Crystal	Space group	System	Method	Remark	ω_max(Γ) [cm-1]	measured
Cu2TiSnO6	Pmm2	-	r2SCAN+D3(BJ)	not the ground state; without LO-TO splitting	758	-
PbSi5C2	Amm2	-	PET-OMAD-S (machine-learned potential)	without LO-TO splitting	749	-
PtFe2	Fm-3m	-	DFT (LDA)	without LO-TO splitting	216	-
Be2Mg2Se3Te	R3m	uniaxially strained by +2% along [1-100], zero transverse strain	DFT (r2SCAN)	without LO-TO splitting	545	-
Mn2AlGe	I4mm	constrained to the Mn2GaGe lattice	DFT (PBEsol)	without LO-TO splitting	435	-
Na2LiIrBr6	P-3m1	-	DFT (PBEsol)	without LO-TO splitting	268	-
scheelite-type calcium molybdate	I4_1/a	-	hybrid DFT (HSE06)	without LO-TO splitting	927	highest zone-centre phonon = 879 cm⁻¹ (spontaneous Raman)
BaAs2B2O7	R32	-	DFT (r2SCAN)	without LO-TO splitting	1201	-
paramontroseite VO2	Pnma	-2.4% biaxial strain in the (010) plane	DFT (PBEsol)	without LO-TO splitting	670	unstrained VO2 (low-temperature phase, P21/c): highest zone-centre phonon = 710 cm⁻¹ (infrared-active, E perpendicular to a_m, infrared spectroscopy)
SrCuSeF	P4/nmm	-	DFT (r2SCAN)	doubtful: two programs disagree under PBEsol; without LO-TO splitting	309	-
BaSrCu2S2F2	P4mm	applied [110]–[001] shear of +3.6%	r2SCAN+D4	without LO-TO splitting	315	-
PdAgO2	Pmmm	(001) in-plane biaxial strain of +2%	DFT (PBEsol)	without LO-TO splitting	545	-
BaAu4ZnIn	I-4m2	-	SevenNet-l3i5 (machine-learned potential)	without LO-TO splitting	166	-
NbIr2Ga	I4/mmm	-	hybrid DFT (HSE06)	without LO-TO splitting	238	-
TaNb2VN4	P3m1	-	PET-MAD-S 1.6 (machine-learned potential)	without LO-TO splitting	715	-
potassium metagallate	P6_3/mmc	constrained to the KScO2 lattice	DFT (r2SCAN)	without LO-TO splitting	528	-
CdHg2Zn2Se5	R3m	-	DFT (r2SCAN)	without LO-TO splitting	224	-
InAlSb2	P-4m2	(001) in-plane biaxial strain of +0.8%	hybrid DFT (HSE06)	without LO-TO splitting	322	-
TiSnTe4	P3m1	-	r2SCAN+rVV10	without LO-TO splitting	236	-
BaAg2SiS4	I222	-	DFT (r2SCAN)	without LO-TO splitting	510	-
Hg2Cd2Se3Te	Pm	(100) in-plane biaxial strain of +0.75%	Stillinger-Weber (force field)	without LO-TO splitting	237	-
Ti2Rh4SiGe	Cmmm	-	PET-OMat-S (machine-learned potential)	without LO-TO splitting	338	-
Ca2CdO3	Immm	-	DFT (r2SCAN)	without LO-TO splitting	421	-
anatase TiO2	I41/amd	+1.6% uniaxial strain along [001]	PET-OMAD-S (machine-learned potential)	without LO-TO splitting	620	unstrained TiO2 (anatase, I41/amd): highest zone-centre phonon = 639 cm⁻¹ (powder, Raman)
In2AlNAs2	I-4m2	+0.5% biaxial strain in the (001) plane	DFT (PBEsol)	without LO-TO splitting	414	-
TlSiS3	P-31m	(0001) in-plane biaxial strain of +0.5%	rVV10	without LO-TO splitting	488	-
MgCd7SSe7	P3m1	-	DFT (r2SCAN)	without LO-TO splitting	305	-
PbN3Cl	P2_1/m	uniaxial strain ∥ [001]: +0.8%	DFT (r2SCAN)	without LO-TO splitting	2098	-
Ba3Sc2ZrO9	P-3m1	+4.5% biaxial strain in (11-20), no Poisson relaxation	DFT (PBEsol)	without LO-TO splitting	620	-
Au3NbTe4	P-43m	(110) in-plane biaxial strain of -2%	DFT (PBEsol)	without LO-TO splitting	227	-
MgNi2Ga	P4/mmm	-	SOGGA	without LO-TO splitting	358	-
SrHOI	P6_3mc	(0001) in-plane biaxial strain of -3%	r2SCAN+D4	without LO-TO splitting	3709	-